formula, symmetry, experiment, method, remark, result
rubidium indium diselenide, "I4/mcm, #140", -, HSEsol, -, computed Eg^dir 2.66 eV; ρ 5.02 g/cm3; E_compound − E_competing phases 17 meV per atom
lithium titanium sulfide Li2TiS3, "Immm, #71", -, DFT-HSE06, -, computed Eg^dir 0.87 eV
Sr-Ca-Mg-Sn compound Sr2CaMgSn2, "Pmc2_1, #26", -, DFT-HSE06, -, computed Eg^dir 0.43 eV; ρ 4.07 g/cm3; E_compound − E_competing phases 8 meV per atom
samarium magnesium nitride SmMg3N3, "R3m, #160", -, DFT-r2SCAN, 4f levels left out, computed Eg^dir 2.26 eV
LiBSe2, "I-42d, #122", -, DFT-HSE06, -, computed Eg^dir 2.81 eV; ρ 4.15 g/cm3; E_compound − E_competing phases 11 meV per atom
strontium tin selenide Sr3SnSe4, "P4/mmm, #123", -, DFT-HSE06, -, computed Eg^dir 1.02 eV
lead scandium tantalate, "R3, #146", -, DFT-HSE06, -, computed Eg^dir 4.08 eV
Si7H10, "R3, #146", -, DFT-HSE06, -, computed Eg^dir 3.95 eV
bismuth selenide, "C2/m, #12", "Bi2Se3 (paraguanajuatite, R-3m): density = 7.704 g/cm³ (X-ray density from synthetic cell, X-ray cell); Bi2Se3 (quintuple-layer structure, R-3m): band gap = 0.3 eV (ARPES)", HSE06+D3, -, computed Eg^dir 1.31 eV; ρ 7.80 g/cm3
KAuO2, Cmcm, -, DFT-HSE06, -, computed Eg^dir 3.72 eV
delafossite LuAgO2, "R-3m, #166", -, DFT-HSE06, -, computed Eg^dir 4.37 eV
marcasite-type nickel diselenide, -, -, DFT-r2SCAN, -, computed Eg^dir 0.48 eV
Li9Pd2O4F5, "Immm, #71", -, DFT-HSE06, -, computed Eg^dir 4.19 eV
Li4Co3O2(PO4)2, C2, -, r2SCAN+U, -, computed Eg^dir 2.24 eV
NaBaVO4, P3m1, -, DFT-HSE06, -, computed Eg^dir 5.46 eV
cesium rubidium calcium chloride Cs5Rb3Ca4Cl16, "Pmc2_1, #26", -, r2SCAN+rVV10, -, computed Eg^dir 5.12 eV
Be2BO2N, "P3m1, #156", -, DFT-PBE, -, computed Eg^dir 4.33 eV
calcium iron tin oxide Ca3FeSnO6, "R-3c, #167", -, r2SCAN+U, -, computed Eg^dir 3.07 eV
MgAl2O4 spinel, Fd-3m, density = 3.581 g/cm³ (spinel), r2SCANh, -, computed Eg^dir 7.17 eV; ρ 3.61 g/cm3; E_compound − E_competing phases -42 meV per atom
cesium silver cadmium telluride CsAgCd3Te4, "C222, #21", -, DFT-HSE06, -, computed Eg^dir 1.86 eV
strontium iron chromium oxide Sr2Fe4Cr2O11, "C2, #5", -, r2SCAN+U, -, computed Eg^dir 2.05 eV
CsBeAs, C2/m, -, HSEsol, -, computed Eg^dir 2.35 eV; ρ 4.28 g/cm3; E_compound − E_competing phases -109 meV per atom
CaAlH4(BH4), "P-42m, #111", -, DFT-HSE06, -, computed Eg^dir 5.80 eV
sodium copper arsenide Na2CuAs, "Cmcm, #63", -, DFT-HSE06, -, computed Eg^dir 1.37 eV; ρ 3.62 g/cm3; E_compound − E_competing phases -36 meV per atom
Na13Ni7O20, P2/m, -, r2SCAN+U, -, computed Eg^dir 0.72 eV
lead metastannate, "R-3, #148", "PbSnO3 (Fd-3m): band gap = 2.8 eV (powder, UV-vis diffuse reflectance)", r2SCAN+rVV10, -, computed Eg^dir 3.54 eV
SnB6O4N4, "P1, #1", -, DFT-r2SCAN, -, computed Eg^dir 3.76 eV
silver strontium iodide Ag2SrI4, "R3m, #160", -, DFT-HSE06, -, computed Eg^dir 2.50 eV
cesium palladium selenide Cs2Pd3Se4, "Fmmm, #69", -, DFT-HSE06, -, computed Eg^dir 2.08 eV
cesium tellurite, "P6_3, #173", -, DFT-PBE, -, computed Eg^dir 3.93 eV
barium manganese oxide BaMn3O4, "I-42m, #121", -, DFT-r2SCAN, -, computed Eg^dir 0.89 eV
PbCoO(PO4), "C2/c, #15", -, r2SCAN+U, -, computed Eg^dir 1.57 eV